First-principles data

CaZnSnN₂ (Pbcn) by r²SCAN -> volume 14.7 Å³/atom
Rb₆Ti₇Te₁₄ (R-3) by r²SCAN -> volume 32.4 Å³/atom
Ca₅GeP₂ (I4/mcm) by r²SCAN -> volume 26.1 Å³/atom
BaRuF5 (P212121) by r²SCAN+U -> volume 14.3 Å³/atom
Sc₂GaB₂ (Pmmm) by r²SCAN -> volume 13.4 Å³/atom
Zn₂Mn₂Nb₂O₉ (P-3c1) by r²SCAN+U -> volume 11.4 Å³/atom; vs experiment: Zn2Mn2Nb2O9 (P3c1): volume = 11.46 Å³/atom (diffraction)
Cs₃PrN₂ (P-42₁m) by r²SCAN -> volume 60.8 Å³/atom
PO₂ (Cm) by r²SCAN+rVV10 -> volume 12.4 Å³/atom